DFT results

HISS run on Pb3CdSeTe3 (Cm), (010) surface, 6.6 Å film finished: VBM depth below vacuum = 5.20 eV
DFT-HSE06 run on BaCuGa2 (001) surface (Cmcm), 14.2 Å slab finished: theoretical band gap = 0.00 eV
r2SCAN+D3(BJ) run on Ti3Te2 (I4/mmm), 2D sheet, 1 layer thick finished: work function = 4.16 eV
DFT-HSE06 run on trirutile MgBi2O6, Mo_Mg defect, 1 of 4 replaced (remark: doubtful: it includes the strain energy of another functional's geometry) finished: substitution energy E_sub = 0.32 eV
DFT-HSE06 run on Zr2Ta2MoC5 (010) surface (Imm2), 6.8 Å slab (remark: doubtful: it includes the strain energy of another functional's geometry) finished: surface energy = 1.53 J/m2
DFT-r2SCAN run on ordered LaFeSi1.25Ge0.75 (Cm) finished: volumetric mass density = 6.444 g/cm^3, mean nearest-neighbour (NN) spacing = 2.494 Å, lattice parameter a = 8.816 Å, b-axis length = 8.312 Å, c = 8.342 Å, interaxial angle β in the conventional cell = 106.5 deg
HSE12 run on stannite Cu2HgSiTe4 (100) surface, 9.1 Å slab finished: VBM depth below vacuum = 5.30 eV
DFT-HSE06 run on Sn5Te7 (P-3m1), Sb_Sn defect (site 3 of 3), 5% Sb-doped finished: DOS within ~0.4 eV of E_F = 0.443 states/eV per atom
DFT-PBEsol run on VCo2Si3 (R3m), Mn_Co defect (next to 5 Si and 3 V), 1 of 8 replaced finished: DOS within ~0.4 eV of E_F = 0.645 states/eV per atom
DFT-HSE06 run on SbTaO4 (Pnna) finished: theoretical largest energy gap near the Fermi level = 4.160 eV, theoretical E_LUMO − E_HOMO = 4.160 eV; vs lab value: SbTaO4 (Pna21): band gap = 3.7 eV (powder, diffuse reflectance)
DFT-PBEsol run on Ge5S2Se2Te (R3m), (11-20) surface, 5.9 Å film finished: surface energy = 0.42 J/m2
GAM run on K2PdF3Br (Amm2), (010) surface, 14.8 Å film finished: VBM depth below vacuum = 4.65 eV
DFT-PBEsol run on Sc5Sb4Se (Immm), neutral Sc interstitial, 30-atom cell finished: DOS within ~0.4 eV of E_F = 0.461 states/eV per atom
DFT-HSE06 run on Nb4BSi (101) surface (P4/mcc), 5.7 Å slab finished: theoretical band gap = 0.00 eV
PET-OMAD-S (machine-learned potential) run on Sc7Hf2 (P-31m) finished: enthalpy of formation = 0.05 eV/atom
DFT-PBEsol run on Na4NpO5 (I4/m), Cl_O defect (6-fold site), 1 of 15 replaced finished: lattice parameter a = 7.587 Å, c = 4.802 Å, average bond length at the dopant site (6 nearest neighbors) = 2.606 Å, ΔV_atom/V_atom = 6.306 %
DFT-HSE06 run on PdSbF6 (001) surface (Fm-3m), 4.2 Å slab finished: theoretical band gap = 0.00 eV
DFT-PBEsol run on Ta3Nb8 (C2/m) finished: enthalpy of formation = 0.00 eV/atom
DFT-HSE06 run on Li2O (Pnma) finished: theoretical largest energy gap near the Fermi level = 7.407 eV, theoretical E_LUMO − E_HOMO = 7.407 eV; vs lab value: Li2O (Fm-3m): band gap = 8.0 eV (single crystal)
DFT-r2SCAN run on Zr10AlSnSb4 (I422) finished: DOS within ~0.4 eV of E_F = 0.680 states/eV per atom
HSE06+D3(BJ) run on In4TeSe2S (Pm), neutral In-on-Te antisite (site 1 of 2), 32-atom cell finished: theoretical E_LUMO − E_HOMO = 0.000 eV
PBEsol+DMFT run on TaVWSi6 (Fmm2) finished: long-time d-shell moment in the paramagnet (maximum over sites) = 0.167 μ_B, maximum instantaneous local moment of a d shell = 1.833 μ_B, mass enhancement m*/m = 1.099
optB88-vdW run on Nb2Se, (100) film, about 14 Å thick finished: work function = 3.80 eV
PET-OMat-S (machine-learned potential) run on Ir2Co3 (I4/mmm) finished: lowest zone-center optical phonon frequency (negative if imaginary) = 114.8 1/cm